Crystal & Space group & Case & Functional & Remark & Result & lab value \\
\hline
tetragonal ordered Ga0.75Al0.25As & P-4m2, tetragonal & (001) biaxial strain, ε∥ = +2%, ε⊥ = 0 & DFT (PBEsol) & - & calculated band gap 0.4 eV & Ga0.75Al0.25As (alloy, F-43m): band gap 1.81 eV (film, 300 K, direct, reflectivity) \\
cubic KInSn & F-43m, cubic & - & DFT (PBE) & doubtful & density of states within about 0.2 eV of the Fermi level 0.054 states/eV per atom & - \\
tetragonal Fe3Co2Ni & P4/mmm, tetragonal & - & PW91 & - & largest spin moment on one atom 2.677 μB & - \\
rhombohedral InGaPSb & R3m, rhombohedral & at the lattice parameters of InGaAsSb & MACE-MPA-0 (machine-learned potential) & - & lowest optical phonon at the zone centre (negative if imaginary) 51.60 cm⁻¹ & - \\
orthorhombic Mo3ReS8 & Imm2, orthorhombic & +1.5% uniaxial deformation along [100] & GFN1-xTB (tight binding) & doubtful: it relaxed to a cell whose proportions differ from the given one's by over 8% & density of states within about 0.4 eV of the Fermi level 0.225 states/eV per atom; energy relative to the unstrained cell 1.433 meV/atom; uniaxial stress, positive in tension 1.650 GPa & - \\
tetragonal AuPS4 & I-4, tetragonal & - & DFT (PBE) & - & volume 24 Å³/atom & AuPS4 (P-1): volume 26.50 Å³/atom (diffraction) \\
Ti5NbN6 & P-3m1 & - & GFN1-xTB (tight binding) & - & volume 9 Å³/atom & - \\
MgGeO2 & P4/nmm & - & rev-vdW-DF2 & - & volume 13 Å³/atom & - \\
CdS & F-43m & on the lattice of CdSe & DFT (PBEsol) & - & shear modulus (Hill average) 19.92 GPa; Young's modulus (Hill average) 49.55 GPa; elastic constant C11 49.38 GPa; elastic constant C12 23.58 GPa; elastic constant C44 26.67 GPa & unstrained CdS (P63mc): Young's modulus 42 GPa; unstrained CdS (hexagonal, P63mc): shear modulus 15 GPa (polycrystal, 293 K) \\
monoclinic ZrTi3Si2Ge2 & Pm, monoclinic & -1.5% biaxial strain parallel to (001) & DFT (PBEsol) & - & volume 16 Å³/atom & - \\
orthorhombic Li2MnCl4 & Cmmm, orthorhombic & - & PET-OMat-S (machine-learned potential) & - & formation energy -1.7 eV/atom & - \\
trigonal Al2GaP2As & P3m1, trigonal & uniaxial ε_[11-20] = +2%, ε⊥ = 0 & HSE06@PBE & - & calculated band gap 1.8 eV & - \\
In7AlP8 & P-42m & - & PET-OMat-S (machine-learned potential) & - & lowest optical phonon at the zone centre (negative if imaginary) 59.92 cm⁻¹ & - \\
monoclinic Ti4FeS8 & C2/m, monoclinic & at 2.5 gigapascals & GFN1-xTB (tight binding) & doubtful: it relaxed to a cell whose proportions differ from the given one's by over 8% & volume 16 Å³/atom & Ti4FeS8 (C2/m) at ambient pressure: volume 17.82 Å³/atom (diffraction) \\
C2Si & P3m1 & - & DFT (PBEsol) & - & volume 9 Å³/atom & - \\
trigonal ordered CdSe0.25Te0.75 & P3m1, trigonal & -1% biaxial strain parallel to (0001) & r2SCAN meta-GGA & - & hole mass (harmonic mean over directions) 0.239 m_e; energy relative to the unstrained cell 1.907 meV/atom; mean in-plane stress, positive in tension -0.777 GPa & - \\
tetragonal Gd2CoGa4Al4 & P4/mmm, tetragonal & under +3.6% shear between [110] and [001] & MACE-MPA-0 (machine-learned potential) & - & energy relative to the unstrained cell 4.475 meV/atom; shear stress 2.177 GPa & - \\
tetragonal ordered W0.5Mo0.5O3 & P4/mmm, tetragonal & at 5 gigapascals & DFT (PBE) & doubtful & density of states within about 0.2 eV of the Fermi level 0.078 states/eV per atom & - \\
monoclinic NbVO5 & Cc, monoclinic & +3% uniaxial deformation along [001] & PET-OMat-S (machine-learned potential) & - & volume 12 Å³/atom & - \\
monoclinic ordered In0.25Ga0.75P & Cm, monoclinic & - & HSE06@PBE & - & calculated band gap 2.0 eV & - \\
tetragonal lead zirconate titanate 50/50 & P4mm, tetragonal & +0.5% biaxial strain parallel to (001) & PET-OMAD-S (machine-learned potential) & - & volume 13 Å³/atom & - \\
hexagonal Ga2Sn & P63/mmc, hexagonal & - & RPBE & doubtful: it includes the strain energy of another functional's geometry & formation energy 0.1 eV/atom & - \\
TaTiO4 & P21/c & - & DFT (PBE) & - & density 7.667 g/cm³; mean distance to the nearest neighbour 2.016 Å; lattice constant a 5.020 Å; lattice constant b 5.016 Å; lattice constant c 5.044 Å; β of the conventional cell 93.04 ° & - \\
orthorhombic Sr2ScNbO6 & Amm2, orthorhombic & -3% biaxial strain parallel to (010) & DFT (PBEsol) & doubtful & electron effective mass 0.65 m_e & - \\
orthorhombic Pb2ZrSnO6 & Pmm2, orthorhombic & +3.6% biaxial strain parallel to (010) & HSE06@PBE & - & calculated band gap 3.3 eV & - \\
cubic Cs4SnS4 & P-43m, cubic & +0.75% uniaxial deformation along [110] & PET-MAD-S 1.6 (machine-learned potential) & - & volume 39 Å³/atom & - \\
monoclinic InCu7O4 & C2/m, monoclinic & +3.6% biaxial strain parallel to (001) & DFT (PBE) & - & lattice constant a 6.680 Å; lattice constant b 6.294 Å; lattice constant c 8.677 Å; density 5.752 g/cm³; mean distance to the nearest neighbour 1.922 Å; shortest distance from O to its first shell of neighbours 1.852 Å & - \\
rhombohedral Hf2ZrNb2N5 & R3m, rhombohedral & uniaxial ε_[11-20] = +3.6%, ε⊥ = 0 & DFT (PBEsol) & - & density of states within about 0.2 eV of the Fermi level 0.346 states/eV per atom; energy relative to the unstrained cell 20.23 meV/atom; uniaxial stress, positive in tension 15.84 GPa & - \\
CaCdCl4 & - & sheet & RPBE & - & ionization potential 8.0 eV & - \\
orthorhombic CoNi4Si10 & Immm, orthorhombic & - & DFT (PBE) & - & volume 13 Å³/atom & - \\
3C-carborundum & - & at 10 gigapascals & DFT (PBE) & - & static dielectric constant 10 & SiC (3C, F-43m) at ambient pressure: static permittivity 9.6 (298 K) \\
hcp nickel & P63/mmc, hexagonal & - & WC & - & volume 11 Å³/atom & Ni (Fm-3m): volume 10.94 Å³/atom (293 K, diffraction) \\